Simulation summary

With PBE, we obtain for diplatinum silicide [I4/mmm] (remark: without LO-TO splitting) a highest Γ-point phonon frequency of 331 cm⁻¹.
Calculations on nickel cadmium aluminum arsenide (Ni3Cd3AlAs) [Pmm2] with SevenNet-0 (machine-learned potential) (remark: without LO-TO splitting) yield a highest Γ-point phonon frequency of 305 cm⁻¹.
Calculations on SiTi [Fm-3m] (-1.5% biaxial strain in the (001) plane, other dimensions held) with r2SCAN (remark: without LO-TO splitting) yield a highest Γ-point phonon frequency of 427 cm⁻¹.
Calculations on α-sodium borohydride [F-43m] with PBEsol (remark: without LO-TO splitting) yield a highest Γ-point phonon frequency of 2392 cm⁻¹. Measurements on NaBH4 (crystalline NaBH4, Fm-3m) find a highest zone-centre phonon of 2330 cm⁻¹ (powder, Raman spectroscopy).
With SevenNet-l3i5 (machine-learned potential), we obtain for Ni4GeSi3 [R3] (remark: without LO-TO splitting) a highest Γ-point phonon frequency of 354 cm⁻¹.
With PBE, we obtain for indium aluminum phosphide (InAl5P6) [P31m] (remark: without LO-TO splitting) a highest Γ-point phonon frequency of 435 cm⁻¹.
With r2SCAN, we obtain for zinc-blende AlP [F-43m] (+2.4% uniaxial strain along [110]) (remark: without LO-TO splitting) a highest Γ-point phonon frequency of 438 cm⁻¹. When unstrained AlP (zincblende, F-43m) is measured, the zone-centre TO phonon is 54.62 meV (300 K).
Calculations on VMoGeSi3 [Amm2] with PET-OMat-S (machine-learned potential) (remark: without LO-TO splitting) yield a highest Γ-point phonon frequency of 385 cm⁻¹.
With MACE-MPA-0 (machine-learned potential), we obtain for AlInSiGeO7 [P1] (remark: without LO-TO splitting) a highest Γ-point phonon frequency of 1005 cm⁻¹.
Calculations on WNbS2Se2 [P-6m2] with GFN1-xTB (tight binding) (remark: without LO-TO splitting) yield a highest Γ-point phonon frequency of 433 cm⁻¹.
Calculations on magnesium zinc sulfide (Mg3ZnS4) [C2/m] with PBEsol (remark: without LO-TO splitting) yield a highest Γ-point phonon frequency of 337 cm⁻¹.
With SevenNet-l3i5 (machine-learned potential), we obtain for magnesium zirconium oxide (MgZr2O5) [Cmcm] (remark: without LO-TO splitting) a highest Γ-point phonon frequency of 686 cm⁻¹.
Calculations on gallium aluminum nitride (GaAl5N6) [R32] with MACE-MPA-0+D3(BJ) (machine-learned potential) (remark: without LO-TO splitting) yield a highest Γ-point phonon frequency of 741 cm⁻¹.
Calculations on barium molybdenum sulfide (BaMoS4) [I41/a] with PET-OMAD-S (machine-learned potential) (remark: without LO-TO splitting) yield a highest Γ-point phonon frequency of 495 cm⁻¹.
Calculations on barium strontium oxide (BaSr2O3) [P-3m1] with r2SCAN (remark: without LO-TO splitting) yield a highest Γ-point phonon frequency of 432 cm⁻¹.
With PET-OMAD-S+D3(BJ) (machine-learned potential), we obtain for Al4TeSeS2 [P3m1] (remark: without LO-TO splitting) a highest Γ-point phonon frequency of 471 cm⁻¹.